Computed values

Task: estimate the DFT-PBEsol result for Ta2O5 in Pmmn (-3% biaxial strain in the (001) plane).
Answer: calculated direct band gap 3.353 eV
Experimentally, unstrained Ta2O5 (Amm2) has a band gap of 4.0 eV (powder, diffuse reflectance).

Task: estimate the AM05+U+SOC result for H4ZnO2Br2 in No. 12.
Answer: calculated direct band gap 3.652 eV

Q: What does DD-PBE0 give for ordered Mg0.5Cd0.5O in No. 166 (-1% biaxial strain in the (0001) plane)?
A: The calculated direct band gap is 3.764 eV.

Q: What does hybrid DFT (HSE06) give for Li2CaCl2Br2 in Cmmm?
A: The calculated direct band gap is 6.004 eV and the m_h* (harmonic average over directions) is 0.940 m₀.

Task: estimate the B1WC result for SnCdCl6 in No. 148.
Answer: calculated direct band gap 3.322 eV

Task: estimate the DFT (r2SCAN) result for wurtzite cadmium telluride (+1% uniaxial strain along [0001]).
Answer: calculated direct band gap 1.165 eV
Measurements on CdTe (P63mc) find a band gap of 1.47 eV (film, UV-Vis absorption).

Q: What does PBEsol+D3 give for Al6PAs5 in No. 115 (at 1 GPa)?
A: The calculated direct band gap is 1.289 eV.

Task: estimate the hybrid DFT (HSE06) result for zinc germanium phosphide in No. 122 (on the lattice of ZnGeAs2).
Answer: calculated direct band gap 1.389 eV
Experimentally, unstrained ZnGeP2 (chalcopyrite, I-42d) has a smallest direct gap of 2.34 eV (298 K, at Gamma).

Task: estimate the N12-SX result for TlNaS in No. 156.
Answer: calculated direct band gap 2.345 eV

Q: What does HISS give for LuY5N6 in No. 12?
A: The calculated direct band gap is 2.136 eV.

Q: What does DFT-PBEsol give for RhRbSe2 in No. 166?
A: The calculated direct band gap is 0.888 eV.

Q: What does hybrid DFT (HSE06) give for ZnSeF in No. 5 (+2.4% biaxial strain in the (001) plane, other dimensions held)?
A: The calculated direct band gap is 2.946 eV, the E(ε) − E(0) is 4.390 meV per atom and the mean in-plane stress σ_∥ (positive = tensile) is 1.235 GPa.